1. calcium nitride (No. 216): DFT (r2SCAN) energy of formation -0.79 eV/atom; vs experiment: Ca3N2 (Ia-3): formation enthalpy = -439 kJ/mol (by oxide melt drop solution calorimetry)
2. antimony pentachloride (No. 194), scheme: MBD-FI, parts: molecules: PBE+MBD-FI volume in PBE+MBD-FI 34.12 Å³ per atom, lattice energy in PBE+MBD-FI 41.7 kJ/mol; vs experiment: volume = 31.50 Å³/atom (diffraction)
3. Li2PbGeO4 (No. 121): DFT (r2SCAN) volume 12.1 Å³/atom
4. rhombohedral gadolinium oxyfluoride, gap: HSE06, wavelength: 589, thickness: 500: DFT (r2SCAN) calculated Kane energy of the transition across the least direct gap 0.07 eV
5. cadmium phosphorus triselenide (No. 148): r²SCAN+rVV10 density 5.09 g/cm³, energy above competing phases -88 meV/atom, cohesive energy 3.01 eV/atom; vs experiment: density = 5.03 g/cm³ (rhombohedral, experimental density)
6. CsMn2PO (No. 107): r²SCAN+rVV10 largest atomic moment 3.61 μB, magnetisation 0.00 T, lead of parallel spins over the best other order -530 meV per magnetic atom
7. Na2CaCuH5 (I4/mcm): DFT (r2SCAN) energy of formation -0.37 eV/atom
8. RbBi2BrF6 (No. 12): r²SCAN+rVV10 net moment 0.00 μB/atom
9. K2AgBSe4 (No. 2): r²SCAN+rVV10 volume 25.9 Å³/atom
10. RbMgMnSb2 (Cmme): DFT (r2SCAN) largest atomic moment 4.11 μB, magnetisation 0.29 T, size of the spin polarisation at Fermi level 97 %, lead of parallel spins over the best other order 43 meV per magnetic atom
11. Cr7O12 (No. 149): r²SCAN+U volume 9.5 Å³/atom
12. Rh2BeAl (P4/mmm): DFT (r2SCAN) energy of formation -0.94 eV/atom
13. NiPdTe2 (No. 164), compare: elements: DFT (PBEsol) volume in PBEsol 19.38 Å³ per atom, formation energy in PBEsol -0.292 eV per atom
14. Mo3O6(PO4)2 (No. 5), element: Li: r²SCAN+U calculated band gap once filled with Li 2.46 eV
15. BaCdO2 (No. 62): DFT (r2SCAN) net moment 0.00 μB/atom
16. K2NaGaP2 (No. 72): DFT (r2SCAN) volume 25.4 Å³/atom; vs experiment: volume = 25.56 Å³/atom (diffraction)
17. LiSiN (No. 186): r²SCAN+rVV10 volume 10.7 Å³/atom
18. Li3WO3F3 (No. 8): r²SCAN+rVV10 shear modulus 43 GPa, Young's modulus 111 GPa
19. Tl3Bi2Se5 (C2/m): r²SCAN+rVV10 energy of formation -0.44 eV/atom
20. PbLa2NiO6 (No. 14): DFT (r2SCAN) energy of formation -2.41 eV/atom
21. Mg2Ti3Ta2O13 (No. 6), treated as non-magnetic: DFT (PBE) calculated band gap 1.36 eV
22. LuCoZnGa4 (No. 65): DFT (r2SCAN) volume 16.3 Å³/atom
23. Pb6Mg2Ge11O30 (No. 143): r²SCAN+rVV10 net moment 0.00 μB/atom
24. K2TiS3 (No. 15), treated as non-magnetic: DFT (PBE) density 2.26 g/cm³, cohesive energy 4.09 eV/atom
25. CdGa2SiN4 (No. 82): HSEsol calculated band gap 2.77 eV
26. Mn2F5 (No. 65): r²SCAN+U energy of formation -2.84 eV/atom
27. LiCa2Zn (Pmma): DFT (r2SCAN) density 2.17 g/cm³, energy above competing phases 34 meV/atom, cohesive energy 1.91 eV/atom, states at Fermi level 0.79 per eV per atom
28. RbAuO2 (No. 63): hybrid DFT (HSE06) volume 22.1 Å³/atom; vs experiment: volume = 20.89 Å³/atom (diffraction)
29. Na2OsSbO6 (No. 12): DFT (r2SCAN) volume 11.2 Å³/atom
30. LiWO2 (P-1): DFT (r2SCAN) energy of formation -1.96 eV/atom
31. sodium metavanadate (No. 15): r²SCAN+rVV10 energy of formation -2.38 eV/atom; vs experiment: NaVO3 (monoclinic, C2/c): formation enthalpy = -1191.6 kJ/mol (298 K)
32. triclinic NaTiSi2O6: r²SCAN+U volume 11.0 Å³/atom; vs experiment: volume = 10.92 Å³/atom (180 K, diffraction)